AgIn2 (I4/mcm): calculated and measured properties

Lattice constant c: calculated: DFT (PBE) 5.438 Å | expt.: 5.615 Å (CuAl2 type); 5.6 Å (γ, CuAl2 type (C16))
Band gap: calculated: rev-vdW-DF2 0.00 eV | expt.: 0 eV (C16, a metal, no gap)
Volume: calculated: DFT (PBE) 25.02 Å³/atom; rev-vdW-DF2 25.18 Å³/atom; PET-OMat-S (machine-learned potential) 25.39 Å³/atom | expt.: 22.17 Å³/atom (diffraction)